DFT results

In the lab, Te (P3221) at ambient pressure shows a highest zone-centre phonon of 141 cm⁻¹ (Raman at room temperature).
Q: What does DFT (LDA) give for Te (P3₁21) (under an applied pressure of 1.5 GPa) (remark: without LO-TO splitting)?
A: The top zone-centre optical mode is 126 cm⁻¹.

Task: estimate the r2SCAN-L result for Ti₂Ge₃C₅ (P3m1).
Answer: effective mass of electrons 1.09 m_e